{"compound": "Ni5Fe", "space_group": "P-3m1, No. 164", "method": "EAM (force field)", "volume per atom [Å³/atom]": 11.0}
{"compound": "Bi", "space_group": "P4/nmm", "system": "at 4.5 GPa", "method": "PBEsol", "volume per atom [Å³/atom]": 30.0, "experiment": "Bi (R-3m) at ambient pressure: volume 35.38 Å³/atom (diffraction)"}
{"compound": "titanium dioxide-B", "system": "+0.8% biaxial strain in the (001) plane", "method": "PBEsol", "volume per atom [Å³/atom]": 11.9, "experiment": "unstrained TiO2 (P42/mnm): volume 10.39 Å³/atom (diffraction)"}
{"compound": "SiGe", "space_group": "Cm", "method": "GFN1-xTB (tight binding)", "volume per atom [Å³/atom]": 23.1}
{"compound": "purple plague (AuAl2)", "space_group": "Fm-3m", "system": "at 8 GPa", "method": "rev-vdW-DF2", "volume per atom [Å³/atom]": 17.3, "experiment": "AuAl2 (Fm-3m) at ambient pressure: volume 18.00 Å³/atom (diffraction)"}
{"compound": "GaPt", "space_group": "P2_13, No. 198", "method": "PBE", "volume per atom [Å³/atom]": 15.4}
{"compound": "ZnCdGe4O10", "space_group": "Amm2, No. 38", "method": "r²SCAN", "volume per atom [Å³/atom]": 11.3}
{"compound": "AlCuRbN2", "space_group": "P-4m2, No. 115", "system": "+0.5% biaxial strain in the (001) plane", "method": "PBE", "volume per atom [Å³/atom]": 17.3}
{"compound": "OsCrO6", "space_group": "P4/mbm, No. 127", "system": "-1% biaxial strain in the (001) plane", "method": "PBEsol", "volume per atom [Å³/atom]": 11.6}
{"compound": "Ge2As2STe4", "space_group": "Cm, No. 8", "method": "LDA", "volume per atom [Å³/atom]": 26.2}
{"compound": "Al2PAs", "space_group": "P3m1, No. 156", "system": "+3% uniaxial strain along [0001]", "method": "LDA", "volume per atom [Å³/atom]": 21.5}
{"compound": "zirconium nitride (ZrN)", "space_group": "P-6m2, No. 187", "method": "PBE", "volume per atom [Å³/atom]": 12.5, "experiment": "ZrN (Fm-3m): volume 11.99 Å³/atom (diffraction)"}
{"compound": "AlW", "space_group": "Cmmm, No. 65", "method": "PBEsol", "volume per atom [Å³/atom]": 15.1}
{"compound": "AgSe", "space_group": "C2/c, No. 15", "method": "LDA", "volume per atom [Å³/atom]": 20.1}
{"compound": "cubic calcium titanate", "system": "started as Pm-3m", "method": "rigid-ion Morse (force field)", "volume per atom [Å³/atom]": 11.4, "experiment": "CaTiO3 (Pnma): volume 11.17 Å³/atom (298 K, diffraction)"}
{"compound": "lead telluride (PbTe)", "space_group": "Fm-3m, No. 225", "system": "at 4 GPa", "method": "WC", "volume per atom [Å³/atom]": 31.5, "experiment": "PbTe (Fm-3m) at ambient pressure: volume 33.60 Å³/atom (diffraction)"}
{"compound": "AlFe3O6", "space_group": "R3, No. 146", "system": "-0.8% uniaxial strain along [0001]", "method": "rigid-ion Morse (force field)", "volume per atom [Å³/atom]": 9.1}
{"compound": "CoBe3NaF9", "space_group": "Cc, No. 9", "method": "PBE+U", "volume per atom [Å³/atom]": 12.5}
{"compound": "NiCo2Fe3", "space_group": "P-3m1, No. 164", "system": "+1.5% biaxial strain in the (0001) plane", "method": "PET-OMat-S (machine-learned potential)", "volume per atom [Å³/atom]": 11.7}
{"compound": "Cd6S3SeTe2", "space_group": "P3m1, No. 156", "system": "+1% biaxial strain in the (11-20) plane", "method": "Stillinger-Weber (force field)", "volume per atom [Å³/atom]": 28.5}
{"compound": "bismuth monotelluride (BiTe)", "space_group": "Fm-3m, No. 225", "method": "MACE-MPA-0 (machine-learned potential)", "volume per atom [Å³/atom]": 34.4, "experiment": "volume 33.85 Å³/atom (diffraction)"}
{"compound": "IrTi2TaO8", "space_group": "Pmmm, No. 47", "method": "r²SCAN", "volume per atom [Å³/atom]": 10.9}
{"compound": "WSeTe", "space_group": "P3m1, No. 156", "method": "PET-MAD-S 1.6+D3(BJ) (machine-learned potential)", "volume per atom [Å³/atom]": 23.0}
{"compound": "Lu3CuS3Te2", "space_group": "P-62m", "method": "MACE-MPA-0 (machine-learned potential)", "volume per atom [Å³/atom]": 36.2}